La(CN2)I [P21/m], compare: mixture / DFT (LDA) / volume in LDA 18.54 Å³ per atom / formation energy in LDA -1.104 eV per atom
IrSbTe [P213], compare: elements / DFT (LDA) / volume in LDA 21.50 Å³ per atom / formation energy in LDA -0.430 eV per atom
PaB12 [Fm-3m], compare: mixture / DFT (LDA) / volume in LDA 7.83 Å³ per atom / formation energy in LDA -0.303 eV per atom
TaC [P63/mmc], compare: structure / DFT (LDA) / volume in LDA 10.92 Å³ per atom / formation energy in LDA -0.630 eV per atom [expt.: TaC (Fm-3m): volume 11.04 Å³/atom (diffraction); TaC (fcc metal sublattice, Fm-3m): formation enthalpy -140 kJ/mol (298 K)]
cubic NaNbO3, compare: structure / DFT (LDA) / volume in LDA 12.00 Å³ per atom / formation energy in LDA -2.774 eV per atom [expt.: volume 12.24 Å³/atom (diffraction); NaNbO3 (Pbcm): formation enthalpy -1315.9 kJ/mol (298 K)]
ordered Na0.5Li0.5N3 [C2/m], compare: mixture / DFT (LDA) / volume in LDA 11.15 Å³ per atom / formation energy in LDA -0.354 eV per atom
Na3ThCl7 [P6_3mc], compare: mixture / DFT (LDA) / volume in LDA 23.53 Å³ per atom / formation energy in LDA -2.142 eV per atom
LiScZrO4 [Pmc21], compare: mixture / DFT (LDA) / volume in LDA 11.41 Å³ per atom / formation energy in LDA -3.481 eV per atom